Calculated properties

Calculations on the sodium chromium oxide Na2CrO4 in R-3 (ε_biax = -0.5% in the (0001) plane) with GGA-PBEsol yield an average volume per atom of 15.1 Å³/atom. Experimentally, unstrained Na2CrO4 (Cmcm) has a volume of 13.84 Å³/atom (diffraction).